Computed values

crystal, symmetry, system, functional, remark, result, experiment
Al2O3, R3m, -, PBE+D4, -, electron effective mass m* 0.36 m_e, -
Sn2HfS6, P-3m1, -, DFT (LDA), -, electron effective mass m* 0.49 m_e, -
Li6Hf2Se7, C2/c, -, DFT-PBE, -, crystallographic density Dx 4.874 g/cm^3; mean nearest-neighbor separation 2.604 Å; a-axis lattice constant 13.40 Å; unit-cell parameter b 7.655 Å; c-axis lattice parameter 12.88 Å; β (conventional cell) 101.2 deg, -
Mg6SiSnGe, Imm2, "+2.4% biaxial strain in the (010) plane, other dimensions held", DFT-PBE, -, mean nearest-neighbor separation 2.827 Å; shortest center-to-vertex distance in the Ge coordination polyhedron 2.829 Å; longest center-to-vertex distance in the Ge coordination polyhedron 2.861 Å, -
NbP, I41md, -, DFT-PBEsol, without LO-TO splitting, ω_max(Γ) 391 cm^-1, "highest zone-centre phonon = 389.2 cm⁻¹ (non-centrosymmetric body-centred tetragonal (NbAs type), single crystal, 300 K, polarized micro-Raman)"
ZrSeTe, P3m1, -, PBE+D3(BJ), -, crystallographic density Dx 6.230 g/cm^3; mean nearest-neighbor separation 2.750 Å; a-axis lattice constant 3.800 Å; c-axis lattice parameter 6.346 Å; average distance from the Zr site to its 6 nearest neighbors 2.789 Å, -
MnFe3, Pm-3m, -, DFT-PBE, doubtful; without LO-TO splitting, ω_max(Γ) 203 cm^-1, -
HfTiBN, R3m, +0.5% biaxial strain in the (0001) plane, PET-MAD-S 1.6 (machine-learned potential), -, strain energy Es 0.844 meV atom⁻¹; direction-averaged in-plane stress σip (positive for tension) 2.236 GPa, -